Simulation summary

C1 P2 V2 (space group C2/m, monoclinic)
functional: vdW-DF-cx
volume: 11.5 Å³ per atom

Cu1 In1 S2 (space group P3m1, trigonal)
functional: PET-OMat-S+D3(BJ) (machine-learned potential)
mean lattice thermal conductivity at 300 K: 4.859 W/(m K)
lattice thermal conductivity across the c axis at 300 K: 5.981 W/(m K)
lattice thermal conductivity along the c axis at 300 K: 2.614 W/(m K)
mean lattice thermal conductivity at 300 K with a single isotope of each element: 4.889 W/(m K)
experimental value: Cu1 In1 S2 (chalcopyrite, I-42d): thermal conductivity = 0.037 W/(cm K)

2H-YCuO2 (space group P63/mmc), -1% biaxial strain in the (0001) plane
functional: MACE-MPA-0 (machine-learned potential)
energy relative to the unstrained cell: 1.807 meV/atom
mean in-plane stress, positive in tension: -1.824 GPa

Al3BAs3Sb (space group P3m1)
functional: MACE-MPA-0 (machine-learned potential)
volume: 22.5 Å³ per atom

Ga1 In1 N5 Y3 (space group Imm2, orthorhombic)
functional: r2SCAN meta-GGA
mean electron effective mass: 0.17 electron masses

LaInSe2 (space group R3m)
functional: PET-OMat-S (machine-learned potential)
volume: 32.6 Å³ per atom

Br2 I1 Tl1 (space group C2/m, monoclinic)
functional: r²SCAN+rVV10
volume: 35.5 Å³ per atom

Ba2 Ge1 O6 Zr1 (space group Fm-3m, cubic)
functional: r2SCAN meta-GGA
volume: 13.2 Å³ per atom

Al3 As2 In1 Sb2 (space group R3m, rhombohedral), in the InGa$_{3}$Sb$_{2}$As$_{2}$ lattice
functional: DFT (PBEsol)
lowest optical phonon at the zone centre (negative if imaginary): 36.72 cm⁻¹

Cr1 Ir1 Te1 (space group Cmcm, orthorhombic), under +2.4% shear between [010] and [001]
functional: DFT (PBEsol)
density of states within about 0.2 eV of the Fermi level: 0.404 states/eV per atom

Ga1 In1 N2 (space group Cm, monoclinic)
functional: GW (G₀W₀@r²SCAN)
calculated band gap: 1.36 eV
experimental value: In0.5Ga0.5N (alloy, wurtzite, P63mc): band gap = 1.75 eV (film, 295 K, optical absorption)

C1 Ga1 Hf2 (space group R-3m, rhombohedral)
functional: r2SCAN meta-GGA
volume: 16.1 Å³ per atom

ScHfN2 (space group P63/mmc)
functional: r2SCAN meta-GGA
resistivity at 300 K: 19.9 μΩ cm

Hg2 S3 Se2 Zn3 (space group R3m, rhombohedral)
functional: HISS+SOC
calculated band gap: 1.22 eV

Ag3AuS2 (space group R-3m)
functional: MS1
volume: 25.7 Å³ per atom
experimental value: Ag3AuS2 (P4132): volume = 19.13 Å³/atom (diffraction)

Be1 Ge1 Na2 S2 Se2 (space group C2, monoclinic)
functional: PET-MAD-S 1.6 (machine-learned potential)
bulk modulus: 37 GPa

NiCu2 (space group Cmcm)
functional: r2SCAN meta-GGA
volume: 11.1 Å³ per atom

Co1 S6 V2 (space group C2/m, monoclinic), in the MnV$_{2}$S$_{6}$ lattice
functional: HISS
calculated band gap: 0.00 eV

wurtzite BeS (space group P6$_{3}$mc, hexagonal)
functional: r²SCAN+D3(BJ)
lattice constant a: 3.418 Å
lattice constant c: 5.637 Å
density: 2.391 g/cm³
mean distance to the nearest neighbour: 2.098 Å
shortest distance from Be to another atom: 2.098 Å
experimental value: BeS (ZnS type, F-43m): density = 2.36 g/cm³

Hf1 In1 Ir1 Rh1 (space group I-4m2, tetragonal)
functional: rSCAN
formation energy: -0.83 eV per atom

Si1 Ta1 Zr1 (space group I4/mmm, tetragonal)
functional: TPSS
density of states within about 0.2 eV of the Fermi level: 0.502 states/eV per atom

As1 Cd4 Cl2 Sb1 (space group I-4, tetragonal)
functional: r²SCAN0
calculated band gap: 2.01 eV

CdHgIn2F10 (space group P-1)
functional: DFT (PBEsol)
remark: doubtful
hole mass (harmonic mean over directions): 5.219 m_e

Al1 In1 Sc2 (space group P4/mmm, tetragonal)
functional: DFT (PBEsol)
remark: doubtful: differences from other cells or methods may come from unequal k-meshes, smearings or other settings
elastic constant C44: 72.23 GPa